With HSE06 hybrid DFT, we obtain for Ir<sub>3</sub>Mg<sub>4</sub> in No. 166 (remark: doubtful: it relaxed to a cell whose proportions differ from the given one's by over 8%) a computed energy gap of 0.00 eV.

Calculations on Pt<sub>3</sub>SSe<sub>5</sub> in No. 8 with vdW-DF-C09 yield a computed energy gap of 0.00 eV.

Calculations on A15 V3Pt in Pm-3n (-2% uniaxial strain along [111]) with DFT (PBEsol) yield a computed energy gap of 0.00 eV. Measurements on unstrained V3Pt (Pm-3n) find a band gap of 0 eV (a metal, no gap).

With PBEsol+DMFT, we obtain for ZrW<sub>2</sub>VC<sub>4</sub> in No. 12 a computed energy gap of 0.00 eV.

With HSE06 hybrid DFT, we obtain for CaScSb2 in I4/mmm a computed energy gap of 0.00 eV.

Calculations on C<sub>14</sub>H<sub>10</sub>N<sub>4</sub>O<sub>4</sub> in No. 2 (pressurized to 1.5 GPa) with DSH yield a computed energy gap of 6.14 eV.

Calculations on SrPbSnO<sub>4</sub> in No. 63 (lattice fixed to that of SrCaSnO<sub>4</sub>) with evGW0@PBEsol yield a computed energy gap of 3.91 eV.

Calculations on V<sub>5</sub>W<sub>3</sub>Pd<sub>4</sub> in No. 107 (33% unlike-species pairs, I4mm ordering) with HISS yield a computed energy gap of 0.00 eV.

Calculations on Mg<sub>4</sub>Sn<sub>3</sub>GeAs<sub>8</sub> in No. 1 (under uniaxial strain of +1% in the [001] direction) with DFT-LDA yield a computed energy gap of 0.49 eV.

With optB88-vdW, we obtain for InBiS2 in C2/m a computed energy gap of 0.00 eV.

With DFT-LDA, we obtain for MnPt<sub>2</sub>Ni<sub>5</sub> in No. 65 a computed energy gap of 0.00 eV.

Calculations on ordered Cd<sub>0.375</sub>Hg<sub>0.625</sub>O in No. 1 (pressurized to 6 GPa) with HSE06+D3(BJ) yield a computed energy gap of 1.54 eV.

Calculations on VRe in R-3m with HSE06 hybrid DFT yield a computed energy gap of 0.00 eV.

Calculations on CdAlF<sub>5</sub> in No. 71 (lattice fixed to that of CuAlF<sub>5</sub>) with DFT (PBEsol) yield a computed energy gap of 5.20 eV.

Calculations on Hf<sub>2</sub>Zr<sub>2</sub>NbS<sub>10</sub> in No. 156 ((0001)-plane biaxial strain: +1%, cell clamped out of plane) with HSE06+D3(BJ) yield a computed energy gap of 0.00 eV.

Calculations on ordered Mg<sub>0.5</sub>Zn<sub>0.5</sub>O in No. 6 with HSE06 hybrid DFT yield a computed energy gap of 3.57 eV. Experiment gives Mg0.5Zn0.5O (alloy) a band gap of 4.5 eV (film, metastable solid solution).